Calculated properties

DFT-PBEsol run on Ti2Nb2MoN5 (Cm), +2.4% biaxial strain in the (001) plane finished: a = 10.45 Å, unit-cell edge length b = 3.064 Å, length of lattice vector c = 7.349 Å, density = 7.294 g/cm³, mean nearest-neighbor separation = 2.117 Å, shortest Ti–X distance (X in the first shell) = 2.083 Å
CHGNet 0.3.0 (machine-learned potential) run on cubic LaAlO3 (Pm-3m), +2.4% biaxial strain in the (001) plane, other dimensions held finished: strain energy = 16.46 meV/atom, average in-plane normal stress (+ tensile, − compressive) = 9.200 GPa
WC run on YTaO4 (Pbcn, No. 60) finished: calculated Eg = 3.32 eV; vs expt.: YTaO4 (phase not stated): optical gap 5.2 eV (luminescence excitation spectrum)
DFT (LDA) run on cubic BN finished: polycrystalline shear modulus in the Voigt-Reuss-Hill approximation = 405.2 GPa, Hill Young's modulus EH = 905.3 GPa; vs expt.: shear modulus 410 GPa (zincblende, ceramic, resonance ultrasound spectroscopy with micromechanics correction), Young's modulus 850 GPa (cubic, ceramic, 298 K)
DFT-PBE run on Mg2Sn2SiO8 (C2/m) finished: hole conductivity effective mass (directional harmonic mean) = 2.286 m0
DFT-r2SCAN run on BaAs2 (P6/mmm, No. 191) (remark: doubtful) finished: average vF = 3.668 10⁵ m/s
GW (G₀W₀@PBE) run on SnGeSi6 (R3m, No. 160) finished: calculated smallest direct gap = 0.586 eV
DFT-PBEsol run on Ti3Ta2Ru4Cu (P4mm, No. 99), (001) biaxial strain, ε = -0.8% finished: electronic density of states near the Fermi level (within about 0.2 eV) = 0.480 states/eV per atom, strain energy = 2.399 meV/atom, average in-plane normal stress (+ tensile, − compressive) = -3.126 GPa
DFT (LDA) run on Ti2N2O (Cmc21, No. 36), +1% strain applied along the [100] axis finished: strain energy = 0.540 meV/atom, σ_uniaxial (tensile > 0) = 1.100 GPa
PBE+D3(BJ) run on LiAgF2 (R-3m, No. 166), -2% strain applied along the [1-100] axis (remark: doubtful) finished: hole conductivity effective mass (directional harmonic mean) = 1.116 m0
DFT-PBEsol run on B2 HfRu (Pm-3m) finished: electronic density of states near the Fermi level (within about 0.2 eV) = 0.228 states/eV per atom, average vF = 7.346 10⁵ m/s, polycrystalline shear modulus in the Voigt-Reuss-Hill approximation = 105.0 GPa, Hill Young's modulus EH = 271.2 GPa, elastic stiffness constant C11 = 406.4 GPa, elastic stiffness constant C44 = 85.51 GPa
DFT-PBEsol run on TaNbN2 (P-6m2, No. 187), (0001) biaxial strain, ε = -3.6% finished: a = 2.822 Å, length of lattice vector c = 5.812 Å, density = 12.50 g/cm³, mean nearest-neighbor separation = 2.183 Å, shortest Ta–X distance (X in the first shell) = 2.182 Å, largest Ta–ligand distance in the first coordination shell = 2.182 Å
MACE-MPA-0 (machine-learned potential) run on GaAlPSb (R3m, No. 160), (0001) biaxial strain, ε = -0.75% finished: strain energy = 1.093 meV/atom, average in-plane normal stress (+ tensile, − compressive) = -0.943 GPa
DFT-PBEsol run on alpha-CdIn2Se4, (001) biaxial strain, ε = +1% finished: electron effective mass = 0.11 m0; vs expt.: unstrained CdIn2Se4 (α, P-42m): electron mass 0.15 m_e (300 K, thermoelectric power)
DFT-PBE run on Cr2O3 (R-3c, No. 167) finished: atomic volume = 9.7 Å^3/atom; vs expt.: volume 9.66 Å³/atom (diffraction)
CHGNet 0.3.0 (machine-learned potential) run on CsRbPtI6 (F-43m, No. 216), (111) biaxial strain, ε = -1.6% finished: atomic volume = 42.5 Å^3/atom
PET-MAD-S 1.6 (machine-learned potential) run on Mg3ZnS3Se (Pmm2, No. 25), (001) biaxial strain, ε = -3% finished: atomic volume = 22.2 Å^3/atom
LAK run on Ag3CuIn8 (C222), -2.4% uniaxial strain along [100] finished: electronic density of states near the Fermi level (within about 0.4 eV) = 0.323 states/eV per atom
DFT (LDA) run on Sn2Si4C3Ge3 (P3m1, No. 156) finished: electronic density of states near the Fermi level (within about 0.4 eV) = 0.193 states/eV per atom
DFT-PBEsol run on PbSrTi2O6 (P4mm), +3% uniaxial strain along [110], other dimensions held finished: mean nearest-neighbor separation = 2.064 Å, shortest O–X distance (X in the first shell) = 1.831 Å, largest O–ligand distance in the first coordination shell = 2.112 Å
DFT-PBE run on TaNbC2 (P-6m2, No. 187) finished: atomic volume = 11.6 Å^3/atom
DFT-PBE run on InAl2P3 (Pmm2, No. 25) finished: atomic volume = 22.5 Å^3/atom
DFT-PBEsol run on TaMo (I41/amd, No. 141) finished: atomic volume = 16.3 Å^3/atom
DFT (LDA) run on Y2Sc2AlInN6 (P2/m) (remark: doubtful) finished: hole conductivity effective mass (directional harmonic mean) = 0.648 m0